Calculated properties

At the DFT (PBEsol) level, orthorhombic TiTa$_2$NbC$_4$ in Cmmm shows a V/N of 10.7 Å³/atom.
At the EAM (force field) level, hcp silver in P6$_3$/mmc (-1.2% biaxial strain in the (10-10) plane) shows a V/N of 16.9 Å³/atom. In the lab, unstrained Ag (P63/mmc) shows a volume of 17.81 Å³/atom (diffraction).
At the SevenNet-0+D3(BJ) (machine-learned potential) level, trigonal Cs$_4$BiTaF$_{12}$ in P-3m1 (-1% uniaxial strain along [1-100]) shows a V/N of 22.4 Å³/atom.
At the DFT (LDA) level, η2-AlCu (-1.2% biaxial strain in the (001) plane) shows a V/N of 13.1 Å³/atom. In experiments on unstrained AlCu (C2/m), the volume is 14.03 Å³/atom (diffraction).
At the DFT (PBE) level, Ni3GeSi2 in Pmm2 (-1% biaxial strain in the (001) plane) shows a V/N of 12.1 Å³/atom.
At the MACE-MPA-0+D3(BJ) (machine-learned potential) level, delta-gallium selenide in P6$_3$mc (+1% uniaxial strain along [11-20]) shows a V/N of 24.8 Å³/atom. Measurements on unstrained GaSe (P63mc) find a volume of 24.41 Å³/atom (diffraction).
At the DFT (r2SCAN) level, CuW in P4/mmm shows a V/N of 13.7 Å³/atom.
According to GFN1-xTB (tight binding), In7PAs6 in R3 has a V/N of 27.9 Å³/atom.
At the rev-vdW-DF2 level, Ga2PI in R3m shows a V/N of 28.2 Å³/atom.
At the DFT (PBE) level, TiNbSi2 in Pmmm (-1.5% uniaxial strain along [010]) shows a V/N of 15.3 Å³/atom.
At the DFT (PBE) level, hexagonal TaPbS$_2$ in P6$_3$/mmc shows a V/N of 22.3 Å³/atom.
At the CHGNet 0.3.0 (machine-learned potential) level, tetragonal Pb$_2$STe in P4/nmm (at 4.5 GPa) shows a V/N of 28.6 Å³/atom.
At the DFT (PBEsol) level, RuIrCuAg in P4mm shows a V/N of 13.9 Å³/atom.
At the SevenNet-0 (machine-learned potential) level, monoclinic CoPt$_3$Ni$_4$Si$_8$ in Cm (-1% uniaxial strain along [001]) shows a V/N of 13.4 Å³/atom.
According to DFT (PBE), cubic cesium lead chloride has a V/N of 37.6 Å³/atom. As measured, it has a volume of 35.22 Å³/atom (diffraction).
At the DFT (r2SCAN) level, cubic double perovskite Cs$_2$InSbBr$_6$ (-2% biaxial strain in the (111) plane) shows a V/N of 39.2 Å³/atom.